Simulation summary

HSE06 gives Ge3Te2S (P-3m1) a calculated direct gap E<sub>g</sub>^dir of 0.38 eV.
HSE06 gives Mg<sub>8</sub>N<sub>6</sub>Zn (P6<sub>3</sub>/mcm) a calculated direct gap E<sub>g</sub>^dir of 2.18 eV.
HSE06 gives Sr3(BO3)2 (R-3c) a calculated direct gap E<sub>g</sub>^dir of 6.32 eV and a calculated band gap with SOC of 6.29 eV.
HSE06 predicts that half-Heusler AlLiSi has a calculated direct gap E<sub>g</sub>^dir of 2.29 eV.
r2SCANh gives TiV2O7 (Pa-3) a calculated direct gap E<sub>g</sub>^dir of 3.25 eV, a ρ of 2.79 g/cm3 and a decomposition energy (negative if stable) of -19 meV atom⁻¹.
HSE06 gives alpha-CsSb a calculated direct gap E<sub>g</sub>^dir of 1.09 eV. Experimentally, it has a band gap of 0.8 eV.
r2SCAN+U predicts that NaFeTi3O8 (Cm) has a calculated direct gap E<sub>g</sub>^dir of 2.93 eV.
HSE06 gives KLiS<sub>3</sub>Zr (Cmcm) a calculated direct gap E<sub>g</sub>^dir of 2.48 eV, a ρ of 2.92 g/cm3 and a decomposition energy (negative if stable) of 6 meV atom⁻¹.
HSE06 gives Te<sub>3</sub>ThTl<sub>2</sub> (C2/m) a calculated direct gap E<sub>g</sub>^dir of 2.18 eV.
HSE06 gives AgMg2AlSe4 (I-42m) a calculated direct gap E<sub>g</sub>^dir of 2.95 eV.
HSE06 gives La<sub>2</sub>O<sub>7</sub>SrY<sub>2</sub> (P4<sub>2</sub>/mnm) a calculated direct gap E<sub>g</sub>^dir of 4.95 eV, a ρ of 5.66 g/cm3 and a decomposition energy (negative if stable) of 81 meV atom⁻¹.
HSE06 predicts that ordered MgSe<sub>0.75</sub>S<sub>0.25</sub> (R3m) has a calculated direct gap E<sub>g</sub>^dir of 3.65 eV.
HSE06+D3 predicts that InGaSeS2 (Cmc21) has a calculated direct gap E<sub>g</sub>^dir of 2.63 eV, a ρ of 4.84 g/cm3 and a decomposition energy (negative if stable) of -6 meV atom⁻¹.
r2SCANh predicts that CaO<sub>2</sub>V (R-3m) has a calculated direct gap E<sub>g</sub>^dir of 3.04 eV and a ρ of 4.44 g/cm3.
HSE06 predicts that AlN<sub>3</sub>Sr<sub>3</sub> (P6<sub>3</sub>/m) has a calculated direct gap E<sub>g</sub>^dir of 1.41 eV and a calculated band gap with SOC of 1.37 eV.
HSE06 gives cubic perovskite Cl<sub>3</sub>PbRb (Pm-3m) a calculated direct gap E<sub>g</sub>^dir of 2.76 eV.
HSE06 gives Te (P3<sub>1</sub>21) a calculated direct gap E<sub>g</sub>^dir of 0.90 eV. In the lab, it shows a band gap of 0.33 eV (hexagonal).
HSE06 gives Zn3Ga2Te6 (C2) a calculated direct gap E<sub>g</sub>^dir of 1.55 eV and a calculated band gap with SOC of 1.26 eV. Experiment gives Zn3Ga2Te6 (alloy, F-43m) a band gap of 1.53 eV (300 K, handbook value).
HSE06 gives wurtzite GaP (P6<sub>3</sub>mc) a calculated direct gap E<sub>g</sub>^dir of 2.17 eV. As measured, GaP (P63mc) has a band gap of 2.19 eV (nanostructure, film, 10 K, photoluminescence excitation).
HSE06 predicts that RbInBr2 (R-3m) has a calculated direct gap E<sub>g</sub>^dir of 3.52 eV.
HSE06 gives CK<sub>2</sub>N<sub>2</sub> (C2/m) a calculated direct gap E<sub>g</sub>^dir of 4.74 eV.
HSE06 predicts that BaO<sub>3</sub> (Aea2) has a calculated direct gap E<sub>g</sub>^dir of 4.49 eV.
HSE06 predicts that CdKNaO<sub>2</sub> (C2/c) has a calculated direct gap E<sub>g</sub>^dir of 2.53 eV.
r²SCAN predicts that Be2(BO3)F (R-3c) has a calculated direct gap E<sub>g</sub>^dir of 6.87 eV.